First-principles data

crystal	space group	system	method	remark	result	experiment
(100) InAl₂As₂Sb surface	No. 119	t_film = 6.3 Å	DFT-HSE06	-	computed smallest direct gap 1.052 eV	-
TiSnPtS₆	No. 8	2D slab, 1L nanosheet	r²SCAN+rVV10	-	computed smallest direct gap 1.107 eV	-
Ba2GeO2Te2	P21/m	-	DFT-PBEsol	-	computed smallest direct gap 0.742 eV	-
Re₂SSe₃	No. 2	-	HSE06+D3	-	computed smallest direct gap 1.782 eV	-
(001) Tl₂ZnF₄ surface	No. 139	t_film = 20.7 Å	HISS	-	computed smallest direct gap 5.412 eV	-
(110) Y₂AuP₂O surface	No. 12	t_film = 3.8 Å	DFT-HSE06	-	computed smallest direct gap 1.527 eV	-
VTe₂H	No. 160	2D slab, 3-layer slab	HSE06+D3	-	computed smallest direct gap 1.885 eV; hole mass (harmonic mean over directions) 0.325 m_e	-
(110) Sn₂GeSi surface	No. 122	hydrogen-terminated film, 8.6 Å thick	DFT-HSE06	-	computed smallest direct gap 1.705 eV	-
CaTlI3	P21/m	sheet, 2 layers	DFT-HSE06	-	computed smallest direct gap 4.027 eV; hole mass (harmonic mean over directions) 1.312 m_e	-
(100) SrO₂ surface	No. 63	t_film = 12.9 Å	DFT-HSE06	-	computed smallest direct gap 3.989 eV	-
LiBaP	No. 194	-	DFT-HSE06	-	computed smallest direct gap 1.705 eV	-
KLi2F3	I4/mmm	(100) surface, 9.4 Å film	DFT-HSE06	-	computed smallest direct gap 7.914 eV	-
BaSr5O6	C2/m	(010) surface, 11.0 Å film	DFT-r2SCAN	-	computed smallest direct gap 2.161 eV	-
Sn5STe4	R-3m	(11-20) surface, 8.8 Å film	DFT-HSE06	-	computed smallest direct gap 1.078 eV	-
Ti2N2O	Cmc21	(010) surface, 12.0 Å film	DFT-HSE06	-	computed smallest direct gap 3.220 eV	-
Sb2SeTe2	P2/m	sheet, 2 layers	HSE06+D3	-	computed smallest direct gap 0.747 eV	bulk Sb2SeTe2 (alloy, R-3m): band gap 0.38 eV (4.2 K, infrared transmission)
KCN	Pmmn	(001) surface, 15.8 Å film	DFT-HSE06	-	computed smallest direct gap 6.593 eV	-
Hf₃ZrS₈	No. 166	2D slab, 1L nanosheet	HSE06+D3	-	computed smallest direct gap 2.046 eV	-
Al₄P₃As	No. 156	-	GW (G₀W₀@PBEsol)	-	computed smallest direct gap 2.724 eV	-
LaOH	R-3m	(11-20) surface, 10.0 Å film	DFT-PBEsol	-	computed smallest direct gap 2.735 eV	-
(100) Pb₂Sn₂SeTe₃ surface	No. 12	t_film = 21.8 Å	DFT-PBEsol	-	computed smallest direct gap 0.268 eV	-
InGaSTe	No. 160	2D slab, 3-layer slab	optB88-vdW	-	computed smallest direct gap 0.440 eV	-
Na₃H₂I	No. 71	-	DFT-r2SCAN	-	computed smallest direct gap 4.506 eV	-
YCuS2	P212121	(001) surface, 12.4 Å film	HISS	-	computed smallest direct gap 2.567 eV	-
(110) Li₂BrI surface	No. 122	t_film = 8.6 Å	DFT-HSE06	-	computed smallest direct gap 5.600 eV	-
KCaBrI2	P21/m	-	HSE03	-	computed smallest direct gap 4.845 eV	-
(110) Cs₂TlRuF₆ surface	No. 225	t_film = 13.0 Å	DFT-HSE06	doubtful	computed smallest direct gap 2.254 eV	-
(010) CsAsH₂ surface	No. 8	t_film = 11.9 Å	DFT-HSE06	-	computed smallest direct gap 2.626 eV	-
(100) Rb₂NiSb₂ surface	No. 63	t_film = 7.3 Å	r²SCAN+rVV10	-	computed smallest direct gap 0.598 eV	-
(100) BaMgSnAs₂ surface	No. 36	t_film = 9.1 Å	DFT-HSE06	-	computed smallest direct gap 0.806 eV	-
SrCoO₆At	No. 149	-	HISS+SOC	-	computed smallest direct gap 3.944 eV	-
(100) MgPbSe₂ surface	No. 12	t_film = 10.1 Å	DFT-HSE06	-	computed smallest direct gap 1.112 eV	-